DFT-HSE06 predicts that a (11-20)-oriented surface of Ga1 Hg1 O4 Sc1 (space group R3m) (thickness t = 8.3 Å) has a calculated lowest direct bandgap of 2.950 eV.
PBE+rVV10L predicts that quartz-type germanium(IV) oxide has a calculated lowest direct bandgap of 3.432 eV. Experimentally, GeO2 (P3221) has a band gap of 6.6 eV (hexagonal, quartz type).
HSE06@PBE predicts that the (11-20) surface of LaLuO3 (space group P3m1) (3.8 Å film) has a calculated lowest direct bandgap of 4.609 eV. When LaLuO3 (Pnma) is measured, the optical gap is 5.6 eV (at an unstated temperature, on a single crystal).
HSE06@PBE predicts that a (001)-oriented surface of SC16 aluminium arsenide (thickness t = 13.9 Å) has a calculated lowest direct bandgap of 1.734 eV. Experimentally, bulk AlAs (zincblende, F-43m) has a smallest direct gap of 3.02 eV (300 K).
revTPSS gives the (11-20) surface of AsP (space group R3m) (5.4 Å film) a calculated lowest direct bandgap of 0.571 eV. In experiments on bulk P0.5As0.5 (alloy, Cmce), the band gap is 0.26 eV (absorption edge from polarised infrared reflection).
HSE06@PBE gives a sheet of In3Se2S (space group Cm) (2 layers) a calculated lowest direct bandgap of 1.873 eV.
PBE+D3(BJ) gives the (11-20) surface of InGaSbBi (space group R3m) (9.1 Å film) a calculated lowest direct bandgap of 0.567 eV.
DFT-PBE gives a (0001)-oriented surface of hexagonal yttrium sesquioxide (space group P-3m1) (thickness t = 11.8 Å) a calculated lowest direct bandgap of 4.218 eV. Experimentally, bulk Y2O3 (Ia-3) has a band gap of 5.6 eV (approximate value).
HSE06@PBE gives a (010)-oriented surface of ordered Mg0.5Zn0.5O (space group Cm) (thickness t = 4.9 Å) a calculated lowest direct bandgap of 3.896 eV. In the lab, Mg0.5Zn0.5O (alloy, P63mc) shows a band gap of 4.5 eV (film).
DFT-r2SCAN gives a (11-20)-oriented surface of Ge1 Si2 (space group P3m1) (d_slab = 7.8 Å, hydrogen termination) a calculated lowest direct bandgap of 1.456 eV.
DFT-r2SCAN gives CaC2-type barium dioxide a calculated lowest direct bandgap of 2.742 eV.
GLLB-SC gives a (010)-oriented surface of ordered Sc0.25Ga0.25Al0.5N (space group Cm) (thickness t = 4.9 Å) a calculated lowest direct bandgap of 3.925 eV.
HSE06@PBE predicts that a (110)-oriented surface of double perovskite LiBa2ReO6 (thickness t = 11.4 Å) has a calculated lowest direct bandgap of 3.352 eV.
HSE06@PBE predicts that the (11-20) surface of Zn2SeTe (space group R3m) (6.2 Å film) has a calculated lowest direct bandgap of 2.648 eV. Experimentally, bulk ZnSe0.5Te0.5 (alloy, F-43m) has a band gap of 2.3 eV.
DFT (LDA) predicts that a (11-20)-oriented surface of Al1 Ga1 Hg1 O4 (space group R3m) (thickness t = 7.8 Å) has a calculated lowest direct bandgap of 1.244 eV.
r2SCAN+D3(BJ) gives a sheet of InGaS2 (space group R3m) (2 layers) a calculated lowest direct bandgap of 1.856 eV.